Calculated properties

With evGW0@r2SCAN, we obtain for SrAlSiH (P3m1) a theoretical smallest direct gap of 1.901 eV. With DFT-LDA, we obtain for a 2D sheet of MoTaTe4 (Pmn21) (2L) a cleavage energy of 0.44 J/m2. Calculations on the (110) surface of TaRu3Ge2 (P4/mmm) (8.5 Å film) with DFT (r2SCAN) yield a surface energy of 1.55 J/m2. With HISS, we obtain for NaCl-type neptunium nitride a theoretical band gap of 0.00 eV. Measurements on it find a band gap of 0 eV (NaCl type, metallic, no gap). With PBEsol+SOC, we obtain for Au6GaMg5 (C2/m) (remark: doubtful) a density of states within about 0.4 eV of the Fermi level of 0.316 states/eV per atom. With DFT-LDA, we obtain for Cd3Mg2S5 (R-3m) a theoretical smallest direct gap of 1.155 eV. With MACE-MPA-0 (machine-learned potential), we obtain for the Co2NiSi2Ti (0 1 0) surface (P21/m) (slab thickness = 7.3 Å) a surface energy of 2.40 J/m2. Calculations on CoCr2 (I4/mmm) with DFT (PBEsol) yield a lowest optical phonon at the zone centre (negative if imaginary) of 165.3 cm⁻¹. Calculations on Sn_In in AlInLa2Pd4 (P-3m1) (substituted fraction x = 1/4) with AM05 (remark: doubtful: it includes the strain energy of another functional's geometry) yield a substitution energy of -0.25 eV. With DFT (PBEsol), we obtain for MgIr8 (I4/mmm) a volume of 14.2 Å³/atom. Calculations on the Sb2SiZn (1 1 0) surface (I-42d) (slab thickness = 12.8 Å) with MS1 yield a theoretical band gap of 0.36 eV. With mBEEF, we obtain for neutral Al_Sb (site 2 of 2) in Al5As3Sb2 (R3m) (calculated in a cell of 40 atoms) a theoretical gap between filled and empty levels of 0.000 eV. With DFT (PBEsol), we obtain for AlF6LiRb2 (P-3m1) a formation energy of -3.19 eV/atom. With DFT (r2SCAN), we obtain for the (001) surface of Ag8Cu (P-1) (18.3 Å film) a work function of 4.05 eV. Calculations on the AgAu6Ba2Zn (0 1 0) surface (C2/m) (slab thickness = 10.3 Å) with DFT (PBEsol) yield a surface energy of 0.70 J/m2. With HSE12s+SOC, we obtain for the CdSe3Zn2 (10-10) surface (P31m) (slab thickness = 18.4 Å) an ionization potential of 6.19 eV. With DFT (r2SCAN), we obtain for NPtScTi2 (I4/mcm) a density of states within about 0.4 eV of the Fermi level of 0.499 states/eV per atom. With HSEsol, we obtain for a slab cut parallel to the (100) plane of NbNi8 (t_film ≈ 11 Å, surface ∥ parent {110}_cubic) a magnetic moment of 0.48 μB/atom. Calculations on the CuIn (10-10) surface (P6/mmm) (slab thickness = 10.7 Å) with PET-OMAD-S (machine-learned potential) yield a surface energy of 1.09 J/m2. Calculations on Bi_Ni in Cs2Ni3S4 (P63/mmc) (substituted fraction x = 1/12) with DD-r2SCANH yield a theoretical gap between filled and empty levels of 0.000 eV. With DFT (r2SCAN), we obtain for CMg2NTi4 (P-3m1) a formation energy of -0.80 eV/atom. Calculations on As4CdHg (F222) with DFT (r2SCAN) yield a volume of 25.8 Å³/atom. With MS-B86bl, we obtain for MgPtRhTi (P-42m) (remark: doubtful: it includes the strain energy of another functional's geometry) a formation energy of -0.83 eV/atom. Calculations on the HgSSe2Zn2 (0 1 0) surface (Imm2) (slab thickness = 6.1 Å) with hybrid DFT (HSE06) yield a mean distance to the nearest neighbour of 2.420 Å, a distance between the film's outermost nuclei of 4.380 Å and a shortest distance between two atoms of 2.309 Å. With v2-sregTM, we obtain for the MoTa5 (1 1 0) surface (P4/mmm) (slab thickness = 9.2 Å) a density of states within about 0.2 eV of the Fermi level of 1.089 states/eV per atom. With hybrid DFT (HSE06), we obtain for Sc_Ag in tetragonal silver indium sulfide (substituted fraction x = 1/8) (remark: doubtful: it includes the strain energy of another functional's geometry) a substitution energy of -1.01 eV. Calculations on the GeNi3PdSi (11-20) surface (P3m1) (slab thickness = 4.0 Å) with DFT (PBEsol) yield a theoretical band gap of 0.00 eV. With DFT (r2SCAN), we obtain for Mn4O8Sn (C2/m) (remark: not the ground state) a largest spin moment on one atom of 3.515 μB. With DFT (r2SCAN), we obtain for neutral Fe_Ag (site 2 of 2) in Ag2FeO4Zn (P2/m) (calculated in a cell of 32 atoms) a mean outward shift of the defect site's first shell of neighbours of -0.234 Å and a largest shift of a host atom of 0.238 Å. Calculations on neutral V_Fe in iron indium sulfide (I-42m) (calculated in a cell of 35 atoms) with PBE0-1/3 (remark: doubtful) yield a theoretical widest gap near the Fermi level of 2.767 eV and a theoretical gap between filled and empty levels of 2.767 eV. Experimentally, undoped FeIn2S4 (alloy, Fd-3m) has a band gap of 1.46 eV (20 K, optical transmission). With hybrid DFT (HSE06), we obtain for the Ca4O5Sr (0 1 0) surface (C2/m) (slab thickness = 3.4 Å) a surface energy of 1.16 J/m2. Calculations on a 2D sheet of Ge2H3Si10 (Br substitution at the outermost H sites) with DFT-LDA yield an electron affinity of 4.93 eV.